DFT-LDA run on ReFeNi in P3m1 (remark: not the ground state) finished: magnetic moment = 0.0 μB/atom
r2SCAN meta-GGA run on Sr₂Al₃Ge (strontium aluminum germanide) in P6̄m2, No. 187 finished: volume = 27 Å³/atom
evGW0@r²SCAN run on Ba3SrNb2O9 in P-3m1, +3% uniaxial strain along [11-20], other dimensions held finished: calculated smallest direct gap = 4.843 eV
PET-OMat-S (machine-learned potential) run on ZnTlAlSe2STe in P1 finished: formation energy = -0.5 eV/atom
r2SCAN meta-GGA run on BaHgSe₂ (barium mercury selenide) in Amm2, No. 38 finished: calculated smallest direct gap = 1.684 eV [observed: BaHgSe2 (Pmc21): band gap 1.56 eV (optical diffuse reflectance spectroscopy)]
PET-OMAD-S (machine-learned potential) run on BeCu₂SiTe₄ in I4̄2m, No. 121 finished: elastic constant C44 = 40.88 GPa, Poisson's ratio (Hill average) = 0.289, longitudinal speed of sound in a polycrystal = 4.160 km/s, transverse speed of sound in a polycrystal = 2.266 km/s, elastic Debye temperature = 258.5 K
SevenNet-0 (machine-learned potential) run on AgAlSe₂O₈ in C2/m, No. 12 (remark: without LO-TO splitting) finished: highest zone-center phonon = 896 cm-1
Stillinger-Weber (force field) run on Hg₃CdSe₂Te₂ in R3m, No. 160 (remark: without LO-TO splitting) finished: highest zone-center phonon = 239 cm-1
SG4 run on CsCd4P2As in P4/mmm (remark: without LO-TO splitting) finished: highest zone-center phonon = 259 cm-1
optB88-vdW run on RuAg4 in R-3m finished: volume = 17 Å³/atom
vdW-DF3-opt1 run on ZrTe in P4/nmm, +1.2% biaxial strain in the (001) plane finished: energy relative to the unstrained cell = 4.220 meV/atom, mean in-plane stress, positive in tension = 2.405 GPa
DFT (PBEsol) run on D023 Pd₃In finished: volume = 16 Å³/atom
SG4 run on Sc-Pd-Ni compound ScPdNi₄ in F4̄3m, No. 216, -1.5% uniaxial strain along [110] finished: density of states within about 0.2 eV of the Fermi level = 1.152 states/eV per atom, energy relative to the unstrained cell = 2.211 meV/atom, uniaxial stress, positive in tension = -3.724 GPa
HSE06 hybrid DFT run on Mg-Ir-Ni-In compound Mg₄IrNiIn₂ in P6̄m2, No. 187 finished: formation energy = -0.3 eV/atom
r²SCAN0 run on 1T-hafnium(IV) selenide in P3̄m1, No. 164, -3.6% biaxial strain in the (0001) plane, other dimensions held finished: calculated smallest direct gap = 2.800 eV [observed: unstrained HfSe2 (1T, P-3m1): smallest direct gap 2.02 eV (reflectivity)]
DFT (PBEsol) run on Mg-Hf-Ru-Pt compound MgHfRuPt in F4̄3m, No. 216 finished: resistivity at 300 K = 10 μΩ cm